Calculated properties

When Ag2CrO4 (space group Cmcm) is calculated with MACE-MPA-0 (machine-learned potential), the cell volume per atom is 14.9 Å^3/atom. When Ag2CrO4 (Pnma) is measured, the volume is 13.99 Å³/atom (diffraction). We ran DFT-PBEsol on a sheet of W2MoS6 (-1% biaxial strain in its plane) and found that its ionization potential (IP) is 5.78 eV. We ran DFT-PBE on orthorhombic tridymite (SiO2) (space group C2221) (remark: doubtful) and found that its reciprocal of the direction-averaged inverse hole effective mass is 2.405 mₑ. When HfMo2N3 (space group P-6m2) (-2.4% biaxial strain in the (0001) plane) is calculated with PET-MAD-S 1.6 (machine-learned potential), the cell volume per atom is 10.3 Å^3/atom. When Bi2RuScO6 (space group P4/mmm) (at 8 GPa) is calculated with DFT-PBE, the electronic DOS in a window of about ±0.2 eV centered on the Fermi energy is 0.377 states/eV per atom, the spin polarization near the Fermi level is -29.38 % and the highest spin moment of any atom is 0.615 μB. We ran DFT (LDA) on CoAl3 (space group P4/mmm) and found that its cell volume per atom is 13.5 Å^3/atom. When Ba3HfO5 (space group I4/mcm) is calculated with SevenNet-0 (machine-learned potential) (remark: without LO-TO splitting), the ω_max(Γ) is 742 cm-1. We ran PET-OMat-S (machine-learned potential) on Ni5Al3 (space group Cmmm) (-3% biaxial strain in the (001) plane) and found that its cell volume per atom is 11.2 Å^3/atom. When Mn2NiGaN (space group P4/mmm) is calculated with vdW-DF-cx, the cell volume per atom is 10.6 Å^3/atom. When 2H-tungsten(IV) telluride is calculated with optB88-vdW (remark: doubtful), the reciprocal of the direction-averaged inverse hole effective mass is 1.141 mₑ. We ran PET-OMAD-S (machine-learned potential) on Pb3As2O8 (space group C2) and found that its Hill shear modulus is 22.29 GPa, its Hill Young's modulus E_H is 55.17 GPa, its polycrystalline Poisson's ratio ν (Hill average) is 0.238, its isotropic aggregate V_P is 2.941 km s⁻¹, its polycrystalline transverse sound velocity is 1.725 km s⁻¹ and its Debye temperature Θ_D from the average sound velocity is 229.1 K. When Cd3SeTe2 (space group P3m1) (P3m1 order with 17% unlike pairs) is calculated with DFT-PBEsol, the calculated energy gap is 0.29 eV. We ran MACE-MPA-0 (machine-learned potential) on TiMoRu2 (space group P4/mmm) (remark: without LO-TO splitting) and found that its ω_max(Γ) is 267 cm-1. When yttrium trichloride (YCl3) (space group P63/m) (-0.8% uniaxial strain along [0001]) is calculated with DFT-PBEsol, the energy difference ΔE with respect to the unstrained lattice is 0.143 meV/atom and the uniaxial stress σ (positive in tension) is -0.283 GPa. When NaN3 (space group C2/m) (at 6 GPa) is calculated with PBEsol+D3(BJ) (remark: doubtful), the m_e* is 2.10 mₑ. We ran DFT-PBEsol on Ni2Cu3 (space group C2/m) (-4.5% biaxial strain in the (001) plane, other dimensions held) and found that its energy difference ΔE with respect to the unstrained lattice is 70.46 meV/atom and its mean in-plane stress σ_∥ (positive = tensile) is -25.50 GPa. When RbVO2 (space group P4/mmm) is calculated with DFT-PBEsol, the ρ_calc is 4.875 g/cc, the mean nearest-neighbour distance is 2.410 Å, the lattice parameter a is 3.450 Å, the cell length c is 4.819 Å and the average nearest-neighbor distance at the 6-coordinate Rb site is 2.430 Å. We ran vdW-DF-C09 on MgO (space group Fm-3m) and found that its enthalpy of formation is -3.08 eV per atom. Experiment gives it a formation enthalpy of -601.7 kJ/mol (NaCl type, 298 K). We ran PBE+U on InCuGa2O4 (space group P-6m2) (+1.6% biaxial strain in the (10-10) plane) and found that its energy difference ΔE with respect to the unstrained lattice is 4.818 meV/atom. We ran DFT-PBEsol on rock-salt ZnO (space group Fm-3m) (+1.6% biaxial strain in the (001) plane) and found that its m_e* is 0.18 mₑ. In the lab, unstrained ZnO (phase not stated) shows an electron mass of 0.24 m_e (single crystal, bare mass, above LO phonon frequency, Faraday effect). When FeCrB7C (space group Pm) is calculated with DFT-PBEsol, the enthalpy of formation is -0.12 eV per atom. We ran DFT-PBEsol on carborundum (SiC) (space group P-6m2) (+2% uniaxial strain along [1-100]) and found that its m_e* is 0.39 mₑ. In the lab, unstrained SiC (phase not stated) shows an electron mass of 0.6 m_e (mean value). When Zn2GeHfO6 (space group R3) (+1.6% biaxial strain in the (0001) plane, other dimensions held) is calculated with DFT-PBEsol, the mean nearest-neighbour distance is 1.969 Å, the shortest Zn–neighbor distance in the first coordination shell is 2.012 Å and the maximum first-shell Zn–neighbour separation r_max is 2.261 Å. When CdSnSe2 (space group P-6m2) (at 1.5 GPa) is calculated with r²SCAN+rVV10, the ΔV/V is -6.573 %. We ran rev-vdW-DF2 on HfZrO4 (space group P-4m2) (-2% biaxial strain in the (001) plane) and found that its calculated smallest direct gap is 4.529 eV. We ran rev-vdW-DF2 on CrPtTe4 (space group P2/m) and found that its cell volume per atom is 25.5 Å^3/atom. When FeCo2Pt (space group Cm) (-1.5% uniaxial strain along [001]) is calculated with EAM (force field), the cell volume per atom is 11.7 Å^3/atom. We ran DFT (LDA) on KZnP (space group P63/mmc) (+2% biaxial strain in the (0001) plane) and found that its calculated energy gap is 0.61 eV. When SnGe2 (space group C2/m) (+3% biaxial strain in the (001) plane) is calculated with GFN1-xTB (tight binding), the cell volume per atom is 27.4 Å^3/atom. When GST-124 (GeSb2Te4) (space group R-3m) is calculated with DFT-r2SCAN (remark: doubtful), the electronic DOS in a window of about ±0.2 eV centered on the Fermi energy is 0.308 states/eV per atom. We ran MEAM (force field) on Mn2FeCo (space group Pmm2) (+2% uniaxial strain along [001]) and found that its energy difference ΔE with respect to the unstrained lattice is 2.016 meV/atom and its uniaxial stress σ (positive in tension) is 2.742 GPa. We ran DFT-PBEsol on In5As3Sb2 (space group I-4m2) (-2.4% biaxial strain in the (001) plane, other dimensions held) and found that its mean nearest-neighbour distance is 2.657 Å, its shortest Sb–neighbor distance in the first coordination shell is 2.746 Å and its maximum first-shell Sb–neighbour separation r_max is 2.749 Å.